DFT results

YSc2BN4 (space group I-4m2, #119)
functional: PET-OMAD-S (machine-learned potential)
cell volume per atom: 11.2 Å³/atom

Ge2Sb2Te5 (space group Cm, #8), (001) plane strained biaxially by +3%
functional: CHGNet 0.3.0 (machine-learned potential)
cell volume per atom: 32.2 Å³/atom

CrMoN2 (space group P6_3/mmc, #194)
functional: AM05
remark: doubtful
cell volume per atom: 8.8 Å³/atom

TlGaSe2 (space group I222), +2% uniaxial strain along [010]
functional: PET-OMat-S (machine-learned potential)
cell volume per atom: 27.9 Å³/atom
lab value: unstrained TlGaSe2 (I4/mcm): volume = 26.01 Å³/atom (diffraction)

In2Al3BN6 (space group Cm, #8)
functional: DFT (PBEsol)
cell volume per atom: 11.1 Å³/atom

Hg5Se2Te3 (space group I-4m2, #119)
functional: RPBE
cell volume per atom: 35.7 Å³/atom

MgGePAs (space group R3m, #160)
functional: PET-MAD-S 1.6 (machine-learned potential)
cell volume per atom: 23.9 Å³/atom

cubic Mg2Sn
functional: AM05
cell volume per atom: 25.6 Å³/atom
lab value: volume = 25.73 Å³/atom (diffraction)

LiBeBi (space group P6_3/mmc, #194)
functional: r²SCAN+D3(BJ)
cell volume per atom: 20.6 Å³/atom

Y3In3AlGaN8 (space group Cm, #8)
functional: PET-OMAD-S (machine-learned potential)
cell volume per atom: 12.3 Å³/atom

Ga5BAs6 (space group P3m1, #156), (10-10) plane strained biaxially by -1.5%
functional: DFT (PBEsol)
cell volume per atom: 21.1 Å³/atom

VS2 (space group P-3m1, #164), (0001) plane strained biaxially by +2.4%
functional: PBE+D3(BJ)
cell volume per atom: 16.5 Å³/atom